Simulation summary

| formula | space group | case | measured | functional | remark | result |
|---|---|---|---|---|---|---|
| monoclinic Sr2CaWO6 | P2_1/c | using the r²SCAN-relaxed structure | band gap = 3.51 eV (double perovskite, powder, optical gap quoted from earlier work) | G0W0 from HSE06 | - | theoretical minimum direct band gap 5.63 eV |
| cubic EuB6 | Pm-3m | - | C11 = 415 GPa (single crystal, 200 K, ultrasonic), C12 = 42 GPa (single crystal, 200 K, ultrasonic) | optB88-vdW | - | polycrystalline shear modulus G 108 GPa; isotropic Young's modulus 262 GPa; Poisson's ratio (polycrystalline average) 0.219; elastic constant C11 437 GPa; elastic constant C12 14.3 GPa; elastic constant C13 14.3 GPa |
| cubic PrB6 | Pm-3m | - | a = 4.131 Å (CaB6 type) | r2SCAN-L | - | unit-cell edge length a 4.139 Å |
| MnGeP2 | I-42d | - | - | vdW-DF3-opt2 | - | Mn spin moment 3.29 μB |
| tetragonal BaMn2As2 | I4/mmm | - | a = 4.168, c = 13.468 Å (tetragonal ThCr2Si2-type, 300 K, neutron powder diffraction) | PBE+D3 | - | unit-cell edge length a 4.035 Å; c lattice constant 13.089 Å |
| tetragonal ZrAu2 | I4/mmm | - | - | PBE0 | - | volume 19 Å3/atom |
| AlB2-type MgB2 | P6/mmm | - | formation enthalpy = -13.3 kcal/mol (298 K) | rev-vdW-DF2 | - | enthalpy of formation -0.2 eV atom⁻¹ |
| Pd2Al | Pnma | - | - | BEEF-vdW | - | enthalpy of formation -0.8 eV atom⁻¹ |
| beta-K2SO4-type Ba2SiO4 | - | - | - | r2SCAN0 | - | theoretical E_gap 7.5 eV |
| orthorhombic Cs3Cu2I5 | Pnma | - | - | HSE06, corrected for spin-orbit coupling | - | enthalpy of formation -1.2 eV atom⁻¹ |
| CsIO3 | R3m | - | volume = 20.37 Å³/atom (296 K, diffraction) | r2SCAN+D4 | - | volume 20 Å3/atom |
| spinel MnFe2O4 | Fd-3m | - | - | B3LYP | - | polycrystalline shear modulus G 67.8 GPa; isotropic Young's modulus 179 GPa; Poisson's ratio (polycrystalline average) 0.318; elastic constant C11 224 GPa; elastic constant C12 134 GPa; elastic constant C13 134 GPa |
| alpha-Sn | Fd-3m | - | Sn (alpha-Sn, diamond structure, Fd-3m): highest zone-centre phonon = 197 cm⁻¹ (film, Raman spectroscopy) | PBE0 | without LO-TO splitting | highest phonon wavenumber at q = 0 (without LO–TO splitting) 193 cm⁻¹ |
| rhombohedral Bi2MnTe4 | R-3m | - | - | LAK | - | net spin moment 0.7 μ_B/atom |
| tetragonal Zn3P2S8 | P-4n2 | - | a = 7.823, c = 9.053 Å (diffraction) | r2SCAN+rVV10 | - | unit-cell edge length a 7.754 Å; c lattice constant 9.074 Å |
| D022 TaAl3 | I4/mmm | - | volume = 15.75 Å³/atom (293 K, diffraction) | r2SCAN0 | - | volume 15 Å3/atom |
| MAX-phase Ti2GeC | - | - | a = 3.078, c = 12.934 Å (298 K) | HSE06 hybrid DFT | - | unit-cell edge length a 3.057 Å; c lattice constant 12.944 Å |
| β-PdH | - | - | - | SCAN | - | polycrystalline shear modulus G 39.0 GPa; isotropic Young's modulus 110 GPa; Poisson's ratio (polycrystalline average) 0.406; elastic constant C11 220 GPa; elastic constant C12 183 GPa; elastic constant C13 183 GPa |
| monoclinic NaCrSi2O6 | C2/c | - | volume = 10.50 Å³/atom (297 K, diffraction) | r2SCAN meta-GGA | - | volume 10 Å3/atom |
| monoclinic CsBa2SnS4Cl | P2_1/c | - | CsBa2SnS4Cl (α, monoclinic): band gap = 2.6 eV | r2SCANh | - | theoretical E_gap 3.8 eV |
| monoclinic LiSrBO3 | P2_1/c | - | - | DFT (PBEsol) | - | theoretical minimum direct band gap 4.73 eV |
| orthorhombic CoB | Pnma | - | - | r2SCAN-L | - | enthalpy of formation -0.3 eV atom⁻¹ |
| rock-salt LiBr | Fm-3m | - | band gap = 7.9 eV | revPBE+D3 | - | theoretical E_gap 5.5 eV |
| CrCl2 | Pnnm | - | ordered moment = 3.86 μB (distorted rutile, for Cr) | revPBE | it relaxed far from the starting structure | Cr spin moment 3.33 μB |
| beta-Ge3N4 | P63/m | - | a = 8.028, c = 3.077 Å (β) | vdW-DF2 | - | unit-cell edge length a 8.272 Å; c lattice constant 3.176 Å |
| empressite (AgTe) | - | - | a = 20.1, b = 8.882, c = 4.614 Å (diffraction, on the paper's own axes) | MS2 | - | unit-cell edge length a 19.833 Å; b-axis lattice constant 8.823 Å; c lattice constant 4.539 Å |
| tetragonal Ba4Ga4SnSe12 | P-42_1c | after r2SCAN+rVV10 structural relaxation | band gap = 2.16 eV (tetragonal) | HSE06 hybrid DFT | - | theoretical minimum direct band gap 2.43 eV |
| δ-YH2 | - | - | a = 5.21 Å (β (fluorite), 300 K) | RPBE | - | unit-cell edge length a 5.246 Å |
| alpha-Mn2O3 | Pbca | - | cohesive energy = 4.686 eV per atom (rhombic, 0 K) | r2SCAN meta-GGA | - | cohesive energy (Ec) 5.07 eV atom⁻¹ |
| rhombohedral Cr2(SO4)3 | R-3 | - | - | r2SCAN meta-GGA | - | theoretical minimum direct band gap 2.98 eV |
| 1T-TiTe2 | P-3m1 | - | formation enthalpy = -50.9 kcal/mol, or -0.736 eV/atom | r2SCAN+D4 | - | enthalpy of formation -0.8 eV atom⁻¹ |
| trigonal Cr2N | P-31m | - | - | DFT (PBE) | - | Cr spin moment 0.90 μB |